Calculated properties

Compound  Space group  Case  Functional  Remark  Result  lab value
AuCuSn2  Pnnm  -  RPBE  -  density of states within about 0.2 eV of the Fermi level 0.344 states/eV per atom  -
CaMg9Co2  P6/mmm  +0.8% axial strain in the [1-100] direction  CHGNet 0.3.0 (machine-learned potential)  -  energy relative to the unstrained cell 0.133 meV/atom; uniaxial stress, positive in tension 0.230 GPa  -
Sn2Ge5Si  Fmm2  -  SevenNet-l3i5+D3(BJ) (machine-learned potential)  -  energy relative to the I-4 order 2.875 meV/atom  -
Rb2MnF6  Fm-3m  -  r2SCAN meta-GGA  -  largest spin moment on one atom 2.781 μB  -
PdPb2  I4/mcm  biaxial ε_∥ = -0.5%, (001) plane  DFT (PBE)  -  density of states within about 0.2 eV of the Fermi level 0.515 states/eV per atom; energy relative to the unstrained cell 0.455 meV/atom; mean in-plane stress, positive in tension -0.549 GPa  -
ZrN  P63/mmc  +2.25% biaxial strain in the (10-10) plane, other dimensions held  DFT (PBE)  -  calculated band gap 0.00 eV  unstrained ZrN (phase not stated): band gap = 0 eV (metallic, no gap)
α-LiFeO2-type LiInO2  -  biaxial ε_∥ = -1.2%, (001) plane  DFT (PBEsol)  -  energy relative to the unstrained cell 2.305 meV/atom; mean in-plane stress, positive in tension -2.754 GPa  -
LiF  -  biaxial ε_∥ = +1%, (001) plane  DFT (PBE)  without LO-TO splitting  highest zone-center phonon frequency 298 cm⁻¹  unstrained LiF (Fm-3m): highest zone-centre phonon = 305.2 cm⁻¹
ordered Sn0.3Ge0.3Si0.4  Imm2  -  revPBE  doubtful: it includes the strain energy of another functional's geometry  formation energy 0.13 eV per atom  -
wurtzite ZnTe  P63mc  -  SevenNet-l3i5 (machine-learned potential)  -  volume 29.7 Å³ per atom  volume = 27.59 Å³/atom (diffraction)
KCa4AsO3  P-6m2  biaxial ε_∥ = -3%, (10-10) plane  DFT (PBE)  -  volume 23.6 Å³ per atom  -
CrNbS2O10  P4  -  SevenNet-0 (machine-learned potential)  -  lowest optical phonon at the zone centre (negative if imaginary) 81.99 cm⁻¹  -
Cs2PtH6  Fm-3m  -  DFT (PBEsol)  -  lattice constant a 8.839 Å; density 4.491 g/cm³; mean distance to the nearest neighbour 1.986 Å  a = 8.95 Å
MgSn2ZnO4  P4/nmm  at 4 GPa  DFT-LDA  -  hole mass (harmonic mean over directions) 0.662 m_e  -
Cs3YBr6  Fm-3m  under an applied pressure of 1.5 GPa  r2SCAN meta-GGA  -  lattice constant a 11.96 Å; density 3.751 g/cm³; mean distance to the nearest neighbour 3.089 Å; shortest distance from Cs to its first shell of neighbours 3.243 Å; longest distance from Cs to its first shell of neighbours 4.237 Å; change in volume -8.358 %  -
LuScO2I2  P4mm  -  SevenNet-l3i5+D3(BJ) (machine-learned potential)  -  elastic constant C11 127.6 GPa; elastic constant C12 31.49 GPa; elastic constant C13 9.24 GPa; elastic constant C33 35.91 GPa; elastic constant C44 -7.29 GPa  -